We ran r²SCAN on monoclinic ScAlNb$_{2}$O$_{8}$ in P2 and found that its density is 4.918 g/cm³, its mean distance to the nearest neighbour is 1.917 Å, its lattice constant a is 4.669 Å, its lattice constant b is 5.595 Å, its lattice constant c is 4.987 Å and its β of the conventional cell is 90.25 °.
When monoclinic Cd4Mg2TeSSe4 in C2/m is calculated with r²SCAN, the density is 5.940 g/cm³, the mean distance to the nearest neighbour is 2.747 Å, the lattice constant a is 6.942 Å, the lattice constant b is 12.02 Å, the lattice constant c is 6.919 Å and the β of the conventional cell is 109.4 °.
When tetragonal CsLiZnSe$_{2}$ in I$\bar{4}$m2 is calculated with r²SCAN, the density is 4.635 g/cm³, the mean distance to the nearest neighbour is 2.771 Å, the lattice constant a is 4.206 Å, the lattice constant c is 14.71 Å and the mean distance from the Se site to its 4 nearest neighbours is 2.527 Å.
When orthorhombic La$_{2}$AlGe in Amm2 is calculated with r²SCAN, the density is 5.577 g/cm³, the mean distance to the nearest neighbour is 2.930 Å, the lattice constant a is 4.175 Å, the lattice constant b is 4.630 Å, the lattice constant c is 11.63 Å and the mean distance from the Ge site to its 2 nearest neighbours is 2.629 Å.
We ran r²SCAN on RuLiZn2 in Fm-3m and found that its density is 7.519 g/cm³, its mean distance to the nearest neighbour is 2.578 Å, its lattice constant a is 5.953 Å and its mean distance from the Li site to its 8 nearest neighbours is 2.578 Å.
We ran PBEsol on tetragonal La$_{2}$MnO$_{2}$ in I4/mmm (remark: not the ground state) and found that its density is 5.547 g/cm³, its mean distance to the nearest neighbour is 2.603 Å, its lattice constant a is 4.101 Å, its lattice constant c is 12.99 Å and its mean distance from the Mn site to its 22 nearest neighbours is 3.840 Å.
We ran r²SCAN on Mo2SnN in R3m and found that its density is 9.097 g/cm³, its mean distance to the nearest neighbour is 2.312 Å, its lattice constant a is 3.237 Å, its lattice constant c is 19.59 Å and its mean distance from the Mo site to its 3 nearest neighbours is 2.118 Å.
We ran HSE06 on trigonal BeCd$_{2}$Zn$_{3}$Te$_{6}$ in P3m1 and found that its density is 5.531 g/cm³, its mean distance to the nearest neighbour is 2.644 Å, its lattice constant a is 4.374 Å, its lattice constant c is 21.67 Å and its mean distance from the Be site to its 4 nearest neighbours is 2.572 Å.
When orthorhombic Pb$_{4}$SnS$_{3}$Te$_{2}$ in Imm2 is calculated with r²SCAN (remark: doubtful: the cells may differ in a second way, such as a distortion that only some of them made, so their differences needn't come from the stated change), the density is 7.293 g/cm³, the mean distance to the nearest neighbour is 3.004 Å, the lattice constant c is 21.82 Å and the mean distance from Te to its 6 nearest neighbours is 3.172 Å.
We ran PBEsol on tetragonal SrMg$_{2}$Sn$_{2}$ in I4/mmm and found that its density is 4.392 g/cm³, its mean distance to the nearest neighbour is 3.024 Å, its lattice constant a is 4.873 Å, its lattice constant c is 11.90 Å and its mean distance from the Sn site to its 4 nearest neighbours is 2.901 Å.
We ran r²SCAN on orthorhombic C$_{3}$Si in Pmma and found that its density is 3.318 g/cm³, its mean distance to the nearest neighbour is 1.693 Å, its lattice constant a is 2.804 Å, its lattice constant b is 2.816 Å, its lattice constant c is 8.127 Å and its mean distance from the C site to its 4 nearest neighbours is 1.709 Å.
When triclinic Pd$_{2}$PtTeS$_{4}$Se in P1 is calculated with r²SCAN+D3(BJ), the density is 7.184 g/cm³, the mean distance to the nearest neighbour is 2.436 Å, the lattice constant a is 6.120 Å, the lattice constant b is 6.130 Å, the lattice constant c is 6.135 Å and the mean distance from Pt to its 6 nearest neighbours is 2.462 Å.
When tetragonal NbCrC$_{2}$ in P4/mmm is calculated with r²SCAN, the density is 6.734 g/cm³, the mean distance to the nearest neighbour is 2.165 Å, the mean distance from Nb to its 6 nearest neighbours is 2.184 Å and the mean distance from Cr to its 6 nearest neighbours is 2.184 Å.
When orthorhombic Ca$_{3}$SeSi$_{3}$ in Cmmm is calculated with r²SCAN, the density is 2.128 g/cm³, the mean distance to the nearest neighbour is 2.575 Å, the lattice constant a is 5.897 Å, the lattice constant b is 13.63 Å, the lattice constant c is 5.503 Å and the mean distance from Si to its nearest neighbour is 2.161 Å.
We ran r²SCAN on tetragonal Na$_{2}$GaF$_{5}$ in P4/mmm and found that its density is 3.060 g/cm³, its mean distance to the nearest neighbour is 2.073 Å, its lattice constant a is 5.528 Å, its lattice constant c is 3.741 Å and its mean distance from the Na site to its 10 nearest neighbours is 2.719 Å.
When cubic RhSn$_{2}$ in Fm$\bar{3}$m is calculated with r²SCAN, the density is 8.818 g/cm³, the mean distance to the nearest neighbour is 2.751 Å, the lattice constant a is 6.353 Å and the mean distance from the Rh site to its 8 nearest neighbours is 2.751 Å. As measured, RhSn2 (CoGe2 type) has a density of 9.39 g/cm³ (low-temperature form).
We ran r²SCAN on BaAg2As2 in I4/mmm and found that its density is 7.092 g/cm³, its mean distance to the nearest neighbour is 2.834 Å, its lattice constant a is 4.581 Å, its lattice constant c is 11.22 Å and its mean distance from the As site to its 5 nearest neighbours is 2.713 Å. In the lab, BaAg2As2 (I4/mmm) shows a = 4.603, c = 10.867 Å (295 K, diffraction).
We ran r²SCAN+D3(BJ) on triclinic ordered AuSI$_{0.5}$Br$_{0.5}$ in P1 and found that its density is 6.914 g/cm³, its mean distance to the nearest neighbour is 2.343 Å, its mean distance from Br to its nearest neighbour is 2.483 Å and its mean distance from I to its nearest neighbour is 2.634 Å.
We ran PBEsol on tetragonal ZnSO$_{4}$ in I$\bar{4}$ and found that its density is 2.979 g/cm³, its mean distance to the nearest neighbour is 1.563 Å, its lattice constant a is 4.903 Å, its lattice constant c is 7.488 Å and its mean distance from the Zn site to its 4 nearest neighbours is 1.940 Å. Experimentally, ZnSO4 (Pnma) has a density of 3.8 g/cm³.
We ran r²SCAN on VAs2 in C2/m and found that its density is 6.938 g/cm³, its mean distance to the nearest neighbour is 2.525 Å, its lattice constant a is 9.039 Å, its lattice constant b is 3.283 Å, its lattice constant c is 7.476 Å and its β of the conventional cell is 119.9 °. In the lab, it shows c = 7.481 Å (X-ray diffraction on a single crystal, on the paper's own axes).
We ran PBEsol on Sb2Te5 in Fdd2 and found that its density is 5.433 g/cm³, its mean distance to the nearest neighbour is 2.778 Å, its lattice constant a is 11.73 Å, its lattice constant b is 26.43 Å and its mean distance from the Sb site to its 3 nearest neighbours is 2.860 Å.
When tetragonal ordered NbMo$_{2.5}$W$_{0.5}$ in I4/mmm is calculated with r²SCAN, the density is 10.90 g/cm³, the mean distance to the nearest neighbour is 2.759 Å, the lattice constant a is 6.374 Å, the lattice constant c is 6.370 Å, the mean distance from W to its 8 nearest neighbours is 2.759 Å and the mean distance from Mo to its 8 nearest neighbours is 2.759 Å.
When orthorhombic YPd in Cmcm is calculated with PBEsol, the density is 7.505 g/cm³, the mean distance to the nearest neighbour is 2.872 Å, the lattice constant a is 3.688 Å, the lattice constant b is 10.39 Å, the lattice constant c is 4.512 Å and the mean distance from the Pd site to its 9 nearest neighbours is 2.932 Å.
When tetragonal ScSi$_{2}$NbO$_{8}$ in I$\bar{4}$m2 is calculated with r²SCAN, the density is 4.280 g/cm³, the mean distance to the nearest neighbour is 1.698 Å, the lattice constant a is 6.496 Å, the lattice constant c is 5.921 Å and the mean distance from the Sc site to its 8 nearest neighbours is 2.198 Å.